Simulation summary

According to DFT-r2SCAN, In2Mg (R32) has a basal-plane ρe-ph at 300 K of 12.77 micro-ohm cm, a c-axis ρe-ph at 300 K of 12.24 micro-ohm cm, an electron-phonon mass enhancement parameter λ of 0.931 and an electron mean free path at 300 K of 7.199 nm.
At the DFT-r2SCAN level, GaZnCuSr (R3m) shows a basal-plane ρe-ph at 300 K of 20.93 micro-ohm cm, a c-axis ρe-ph at 300 K of 84.78 micro-ohm cm, an electron-phonon mass enhancement parameter λ of 0.645 and an electron mean free path at 300 K of 5.672 nm.
According to MACE-MPA-0 (machine-learned potential), Ba3Ga4O9 (R-3m) has a formation enthalpy of -2.23 eV/atom.
According to DFT-r2SCAN, GaInCdTe4 (I-4) has a directionally averaged hole effective mass (harmonic mean) of 0.275 m_0, a modulus of rigidity (Hill average) of 16.23 GPa, an E_VRH of 40.84 GPa, an elastic constant C11 of 41.62 GPa and an elastic constant C12 of 21.75 GPa.
At the LAK level, InCa3O (Pm-3m) (at 4 gigapascals) shows an atomic volume of 22.2 A^3/atom.
According to r2SCAN+SOC, W4GeSi7 (P4mm) has a formation enthalpy of -0.22 eV/atom.
At the DFT-PBEsol level, Ca2Fe2OS2F2 (I4/mmm) shows a formation enthalpy of -2.05 eV/atom.
At the MS1 level, wurtzite SiGe (P6_3mc) ((0001) biaxial strain, ε∥ = +2.4%, ε⊥ = 0) shows an energy difference ΔE with respect to the unstrained lattice of 16.37 meV per atom and an avg. in-plane stress (+ = tension) of 4.959 GPa.
When Mg2GeO4 (Pnma) is measured, the bulk modulus is 120 GPa (Brillouin spectroscopy). At the DFT-PBEsol level, Mg2GeO4 (I-42m) shows a bulk modulus of 81 GPa.
As measured, GaTe (P63/mmc) has a smallest direct gap of 1.45 eV (film, optical transmission). According to HSE06+D3(BJ), hexagonal GaTe (shear strain of +1.8% between the [11-20] and [1-100] directions) has a theoretical bandgap energy of 0.52 eV.
According to DFT-HSE06, Mg4CsPAs2 (P4/mmm) (+1% (100) biaxial strain) has a min. optical phonon freq. at Γ (imag. as negative) of 34.48 cm^-1.
According to PET-OMAD-S (machine-learned potential), BiCa4S2I (I4/mmm) has a formation enthalpy of -1.57 eV/atom.